compound & symmetry & case & lab value & theory & remark & result \\
\hline
SnO2 (tin dioxide) & C2/m, No. 12 & - & SnO2 (P42/mnm): band gap 3.6 eV (300 K, optical) & HSE06 & - & computed E_gap 3.48 eV \\
K2Li2SeTe & P4mm, No. 99 & uniaxial strain ε = -1.2% along [110] & - & PET-OMat-S (machine-learned potential) & - & volume 27.5 Å³ per atom \\
CaAgSeCl & R-3m, No. 166 & - & - & SevenNet-0+D3(BJ) (machine-learned potential) & without LO-TO splitting & maximum zone-center phonon frequency (no LO-TO splitting) 229 cm-1 \\
rhombohedral perovskite potassium niobate & - & under biaxial strain of +1% in the (10-10) plane & - & r2SCAN & - & elastic strain energy 1.228 meV atom⁻¹; average in-plane stress (tensile positive) 1.779 GPa \\